Crystal & Space group & System & experiment & Method & Remark & Result \\
\hline
TiSi & Cmmm & Hf substituting for Ti, 1 in 16 & - & BLYP & - & average DOS within approximately ±0.4 eV of the Fermi level 0.581 states/eV per atom \\
Ta2VB6 & R-3m & neutral Ta-on-V antisite, 36-atom cell & - & DFT (r2SCAN) & - & average DOS within approximately ±0.4 eV of the Fermi level 0.356 states/eV per atom \\
Mo5 Ti2 & Fmmm, orthorhombic & - & - & DFT-PBEsol & - & average DOS within approximately ±0.4 eV of the Fermi level 0.892 states/eV per atom \\
Cu1 Sb1 Sr1 & P6$_{3}$/mmc, hexagonal & neutral V$_{\mathrm{Cu}}$, 24-atom supercell & - & DFT (r2SCAN) & doubtful & average DOS within approximately ±0.4 eV of the Fermi level 0.135 states/eV per atom \\
WTe2 & - & Br substituting for Te (site 1 of 2) in a sheet, 6.25% Br & - & DFT-PBEsol & - & average DOS within approximately ±0.4 eV of the Fermi level 0.207 states/eV per atom \\
Co1 Ge1 Ti1 & P$\bar{6}$2m, hexagonal & - & - & DFT-PBEsol & - & average DOS within approximately ±0.4 eV of the Fermi level 0.782 states/eV per atom; spin polarization P close to the Fermi level 3.03 %; maximum local spin moment 0.147 μ_B \\
Se2 Ti1 & - & Bi$_{\mathrm{Ti}}$ in a sheet, doped with 14.3% bismuth & - & DFT-PBE & - & average DOS within approximately ±0.4 eV of the Fermi level 0.196 states/eV per atom \\
ordered YCI$_{0.75}$Br$_{0.25}$ & - & sheet & - & DFT-PBE & - & average DOS within approximately ±0.4 eV of the Fermi level 0.247 states/eV per atom \\
LiFeP & P4/nmm & - & - & DFT-PBEsol & - & average DOS within approximately ±0.4 eV of the Fermi level 0.503 states/eV per atom \\
layered LiTiO$_{2}$ & - & - & - & DFT-PBEsol & - & average DOS within approximately ±0.4 eV of the Fermi level 0.399 states/eV per atom \\
Mo1 Nb1 S4 & Cm, monoclinic & - & - & DFT (LDA) & doubtful & average DOS within approximately ±0.4 eV of the Fermi level 0.439 states/eV per atom \\
alpha-Fe & - & - & ordered moment 2.2 μB (for Fe, by neutron scattering) & DFT-PBEsol & - & average DOS within approximately ±0.4 eV of the Fermi level 0.929 states/eV per atom; spin polarization P close to the Fermi level 35.76 %; maximum local spin moment 2.127 μ_B \\
Mo1 W2 & P$\bar{3}$m1, trigonal & - & - & vdW-DF-C09 & - & average DOS within approximately ±0.4 eV of the Fermi level 0.524 states/eV per atom \\
1T-PtSe$_{2}$ & P$\bar{3}$m1, trigonal & biaxially strained by -2% in the (0001) plane & - & PBE+D3(BJ) & - & average DOS within approximately ±0.4 eV of the Fermi level 0.260 states/eV per atom \\
WC-type NbN & P$\bar{6}$m2, hexagonal & Sn$_{\mathrm{Nb}}$, 5.56% Sn-doped, under +0.75% (0001) epitaxial strain & - & DFT-PBE & doubtful & average DOS within approximately ±0.4 eV of the Fermi level 0.162 states/eV per atom \\
Ga1 Mg1 Ru1 Zr1 & F$\bar{4}$3m, cubic & Ti$_{\mathrm{Zr}}$, on 1 of 8 sublattice sites & - & DFT-PBEsol & - & average DOS within approximately ±0.4 eV of the Fermi level 0.581 states/eV per atom \\